* Li4TaNb3O12 (space group R3): HSE volume 11 Å³ per atom
* Ni2N (space group P42/mnm): r²SCAN volume 10 Å³ per atom
* Bi1 Hf1 Na1 Ta4 (space group P4/nmm): r2SCAN+rVV10 volume 22 Å³ per atom
* Be2Si5O12 (space group C2): r²SCAN volume 11 Å³ per atom
* Au7 Ir3 Zr5 (space group Imm2): r²SCAN volume 18 Å³ per atom
* Bi4 Rh3 (space group C2/m): r²SCAN volume 23 Å³ per atom
* HfGa2Al (space group I4/mmm): r²SCAN volume 17 Å³ per atom
* strontium monogermanide (space group Pnma): r²SCAN volume 29 Å³ per atom [expt.: SrGe (Cmcm): volume 28.46 Å³/atom (diffraction)]
* PbVO3(OH) (space group P-1): r2SCAN+rVV10 volume 14 Å³ per atom
* C6 Nb4 Pb1 Sc4 (space group P2/m): r²SCAN volume 15 Å³ per atom
* Ir9 Si5 (space group P-3m1): r²SCAN volume 14 Å³ per atom
* Ti9Ir7N2 (space group Pm-3m): r²SCAN volume 14 Å³ per atom
* La2WReN6 (space group R-3): r²SCAN volume 12 Å³ per atom
* cobalt(II) telluride (space group P4/nmm): r2SCAN+rVV10 volume 22 Å³ per atom
* Pd2 Rb2 S3 (space group Fmmm): r2SCAN+rVV10 volume 25 Å³ per atom
* Ge3 Sc3 Ti2 (space group Pnma): r²SCAN volume 19 Å³ per atom
* Al6 Cu7 Ga1 O14 (space group C2/m): r²SCAN volume 10 Å³ per atom
* Ge3 O8 Zn2 (space group Cmc21): r²SCAN volume 10 Å³ per atom [expt.: Ge3 O8 Zn2 (P4332): volume 10.65 Å³/atom (diffraction)]
* B3 Ga1 Hf3 Pb1 (space group P321): r²SCAN volume 15 Å³ per atom
* Cd4 In2 Mg13 Te18 (space group Pmm2): r²SCAN volume 34 Å³ per atom
* Ba2Th3As3S2 (space group I4/mmm): r2SCAN+rVV10 volume 29 Å³ per atom
* C4 Nb3 Ti1 (space group Cmmm): r²SCAN volume 11 Å³ per atom
* F1 S1 Sr1 (space group Cmce): r²SCAN volume 20 Å³ per atom
* Ge5 K1 Ni10 (space group P4/m): r²SCAN volume 15 Å³ per atom
* F1 O4 Sb4 (space group Cm), without spin polarization: r2SCAN+rVV10 volume 19 Å³ per atom
* Cl5 Cs3 Cu2 (space group Pnma): r2SCAN+rVV10 volume 31 Å³ per atom [expt.: volume 31.67 Å³/atom (diffraction)]
* Gd3 I3 K1 N1 O2 (space group C2/m): HSEsol volume 26 Å³ per atom
* Au2 I4 Mg1 (space group P2/m): r²SCAN volume 38 Å³ per atom
* Co15Ge2Si3 (space group P4/mmm): r²SCAN volume 11 Å³ per atom
* Bi1 La2 O2 (space group Cmce): r²SCAN volume 24 Å³ per atom
* Cd1 Cu2 S4 Si1 (space group P21/m): r2SCAN+rVV10 volume 19 Å³ per atom [expt.: Cd1 Cu2 S4 Si1 (Pmn21): volume 19.24 Å³/atom (diffraction)]
* Sc6Nb2C7H (space group Fm-3m): r²SCAN volume 12 Å³ per atom